Simulation summary

NiO8ICl (R3) by rVV10 => bulk modulus B0 25 GPa
NiP2SnSe6 (C2, No. 5) by DFT-HSE06 => net spin moment 0.2 μB/atom
WZrO5 (I4mm, No. 107), lattice fixed to that of TiWO5 by DFT-r2SCAN (remark: doubtful) => hole conductivity effective mass (directional harmonic mean) 1.518 m_e
Al12CuAgIr2 (P3m1, No. 156) by DFT-PBEsol => DOS near EF (about ±0.4 eV) 0.279 states/eV per atom
MoW3O12 (P4/mmm, No. 123), (110) plane strained biaxially by +1.2% by DFT-PBEsol => mean atomic volume 14 A^3/atom
wurtzite indium arsenide by DFT-r2SCAN => mean atomic volume 28 A^3/atom [expt.: InAs (F-43m): volume 27.79 Å³/atom (diffraction)]
lutetium fluoride (P-3m1, No. 164), external pressure of 8 GPa by PBE+D3 => mean atomic volume 13 A^3/atom
Ti2PbSrO6 (Amm2, No. 38) by SevenNet-l3i5+D3(BJ) (machine-learned potential) => formation energy from the elements -2.8 eV per atom